Measurements on La2O3 (Ia-3) find a volume of 18.62 Å³/atom (diffraction).
Q: What does HSE06 give for hexagonal La2O3 [P-3m1]?
A: The volume is 16.3 Å³ per atom.